Calculated properties

According to DFT-r2SCAN, AlHg2CuS4 (No. 82) (remark: no self-trapped carrier was found) has a self-trapped hole (STH) binding energy of 0.00 eV.
At the DFT-r2SCAN level, MgY2Ge2 (No. 65) shows an elastic shear modulus of 51 GPa and a Young's modulus of elasticity of 121 GPa.
At the r²SCAN+rVV10 level, CdAg2SiTe4 (No. 121) shows a ρ_calc of 5.80 g/cm³, a decomposition energy (negative if stable) of 12 meV/atom and an atomization energy per atom of 2.97 eV atom⁻¹.
According to DFT-r2SCAN, IrYGe (No. 62) has a bulk elastic modulus of 145 GPa.
According to DFT-PBEsol, Ga4CdCu15 (No. 123) has a bulk elastic modulus of 148 GPa.
According to DFT-r2SCAN, Bi3PdGe6O18 (P1) has an E_f of -1.5 eV atom⁻¹.
According to DFT-r2SCAN, Sr3MgIrO6 (R-3c) (remark: the magnetic order is undecided) has a maximum on-site magnetic moment of 0.47 Bohr magnetons, a volume magnetization μ0M of 0.08 T and a lowest energy among non-FM spin configurations, referenced to FM of 2 meV per magnetic atom.
According to r²SCAN+rVV10, BiScS3 (Pnma) has an E_f of -1.3 eV atom⁻¹.
At the DFT-r2SCAN level, the (110) surface of Fe5Co (Cmmm) shows a work function Φ of 4.2 eV.
At the DFT-r2SCAN level, the neutral Se vacancy (V_Se) in InSc2Se (No. 129) (Se-rich limit) shows a formation energy of 4.2 eV.
At the DFT-r2SCAN level, the (103) surface of HfNb2C2 (Immm) shows a r2SCAN-calculated oxygen adsorption energy ΔE_O of -3.076 eV.
At the DFT-r2SCAN level, the (010) facet of HgAg2GeTe3S (No. 8) (remark: on (010), next to Hg and Te) shows a r²SCAN barrier height Eb for dissociative chemisorption of gaseous H2 of 1.085 eV and a transition-state energy ETS for dissociative adsorption of H2 (r²SCAN) of 1.08 eV.
At the the study of a defect (r²SCAN, along one configuration coordinate) level, a Mn-for-Si substitution (Mn_Si) in pyrochlore-type scandium disilicate shows a defect emission linewidth (FWHM) at T = 300 K of 0.64 eV and a Huang-Rhys factor of the defect of 9.4.
At the DFT-HSE06 level, Zr3HfO8 (No. 121) (remark: without LO-TO splitting) shows a highest optical phonon frequency at Γ of 716 cm⁻¹.
According to DFT-HSE06, BaCu3Se3 (Pm-3n) has a calculated energy gap of 0.0 eV.
According to DFT-r2SCAN, TaVCo (Amm2) has a maximum on-site magnetic moment of 1.41 Bohr magnetons, a volume magnetization μ0M of 0.00 T, an absolute value of the spin polarization at EF of 0.00 % and a lowest energy among non-FM spin configurations, referenced to FM of -12 meV per magnetic atom.
According to DFT-r2SCAN, AlZn10Rh18B8 (No. 127) has a net spin moment of 0.0 μB/atom.
According to DFT-r2SCAN, Mn2Fe3Ga3 (Pmmm) has a volume per atom of 13 Å³ per atom.
At the DFT-r2SCAN level, Pb2MgTeO6 (Fm-3m) shows a ρ_calc of 8.64 g/cm³, a decomposition energy (negative if stable) of 6 meV/atom and an atomization energy per atom of 4.28 eV atom⁻¹.
At the r²SCAN+rVV10 level, In5SnSb3Te (C2221) shows a volume per atom of 35 Å³ per atom.
According to DFT-r2SCAN, the (100) facet of Al12Mn (No. 204) has an E_surf of 1.2 J/m².
According to DFT-r2SCAN, Ir2V (No. 123) has a net spin moment of 0.0 μB/atom.
According to DFT-r2SCAN, Tl4SiS4 (No. 9) has an E_f of -0.6 eV atom⁻¹.
According to DFT-r2SCAN, orthorhombic ruthenium diboride has a net spin moment of 0.0 μB/atom.
At the r²SCAN+rVV10 level, ZnAg2GeTeS3 (No. 1) shows a calculated energy gap of 1.3 eV.
At the DFT-r2SCAN level, Ag3VO4 (I-42m) shows a volume per atom of 15 Å³ per atom. In experiments on Ag3VO4 (C2/c), the volume is 14.55 Å³/atom (153 K, diffraction).
According to DFT-r2SCAN, In32As32F (No. 160) (treated as non-magnetic) has an E_f of -0.2 eV atom⁻¹.
According to DFT-HSE06, Sr2Hf3S8 (C2/m) has a calculated smallest direct band-gap energy Eg,dir of 2.72 eV and a calculated band gap in the presence of spin-orbit coupling of 2.61 eV.
According to r²SCAN+rVV10, Y5S7 (C2/m) has an elastic shear modulus of 42 GPa and a Young's modulus of elasticity of 108 GPa.
At the DFT-r2SCAN level, NiSi3P4 (No. 121) shows a net spin moment of 0.0 μB/atom.
At the DFT-r2SCAN level, pyrochlore indium germanate shows a donor level depth EC − ED (hydrogenic model) of 9.6 meV, a donor Bohr radius of 37.7 angstrom and a static permittivity εs in the screened Coulomb potential of a point charge of 19.8.
At the DFT-r2SCAN level, CaB6 (Pm-3m) shows an E_f of -0.5 eV atom⁻¹. Experiment gives it a formation enthalpy of -28.6 kcal/mol (298 K).